Q: What does PBE+U give for defect chalcopyrite CdGa2Se4?
A: The reciprocal of the direction-averaged inverse hole effective mass is 0.326 m0.

Task: estimate the DFT (PBEsol) result for ordered RuGe0.25Si0.75 in R3, #146.
Answer: average volume per atom 13.2 Å³ per atom

Q: What does DFT (PBEsol) give for Sb2Ga2PAs3 in Pm, #6?
A: The K_0 is 35 GPa.

Task: estimate the DFT (PBE) result for CaMg7Ge4 (calcium magnesium germanide) in P-43m, #215 (on the lattice of CaMg7Si4).
Answer: lowest zone-center optical phonon frequency (negative if imaginary) 104.6 cm^-1

Q: What does GFN1-xTB (tight binding) give for rock salt InN (remark: without LO-TO splitting)?
A: The highest Γ-point phonon frequency is 256 cm^-1.
As measured, InN (F-43m) has a highest zone-centre phonon of 457 cm⁻¹ (film, Raman scattering).

Q: What does DFT (PBE) give for CaF2 (calcium fluoride) in Fm-3m, #225?
A: The lowest zone-center optical phonon frequency (negative if imaginary) is 229.5 cm^-1.

Task: estimate the HSE06@PBE result for MgZrO3 (magnesium zirconium oxide) in Amm2, #38.
Answer: calculated energy gap 3.54 eV

Q: What does SCAN give for Fe7Ru in P-6m2 (at 8 GPa) (remark: doubtful)?
A: The mean density of states in a window of roughly ±0.2 eV centred on E_F is 1.014 states/eV per atom.

Task: estimate the DFT (PBE) result for ordered Hf0.75Zr0.25O2 in P-4m2, #115 (-2% biaxial strain in the (001) plane).
Answer: strain perpendicular to the (001) plane 0.972 %

Q: What does DFT (PBE) give for ordered Sn0.125Si0.375Ge0.5 in P-4m2, #115 (+1.6% uniaxial strain along [001])?
A: The lowest zone-center optical phonon frequency (negative if imaginary) is 55.05 cm^-1.

Task: estimate the HSEsol result for an ultrathin sheet of CrBr3 (chromium bromide).
Answer: electron affinity (EA) 4.30 eV

Task: estimate the DFT (PBEsol) result for ordered Fe2Sb0.5As0.5 in P4mm, #99.
Answer: unit-cell parameter a 3.732 Å, unit cell dimension c 5.858 Å, calculated density 8.549 g/cm3, nearest-neighbor distance averaged over all atoms 2.450 Å, shortest Fe nearest-neighbour distance 2.413 Å and maximum first-shell bond length around iron 2.640 Å

Task: estimate the revTPSS result for PdPtSbCd in P3m1, #156.
Answer: calculated energy gap 0.00 eV

Q: What does DFT (PBEsol) give for the Ag-Ni-Sn compound Ag2NiSn in F-43m, #216?
A: The heat of formation is 0.02 eV per atom.

Q: What does DFT (PBEsol) give for Tl3CeF6 (thallium cerium fluoride) in Fm-3m, #225 (at 1.5 GPa)?
A: The mean density of states in a window of roughly ±0.2 eV centred on E_F is 0.472 states/eV per atom, the degree of spin polarisation around E_F is 61.28 % and the largest on-site spin moment is 0.639 Bohr magnetons.

Task: estimate the PET-OMAD-S (machine-learned potential) result for WGeO4 in Pnna, #52 (+1% biaxial strain in the (010) plane, other dimensions held).
Answer: ΔE vs. the undeformed cell 1.668 meV atom⁻¹ and mean in-plane normal stress in the tension-positive convention 1.948 GPa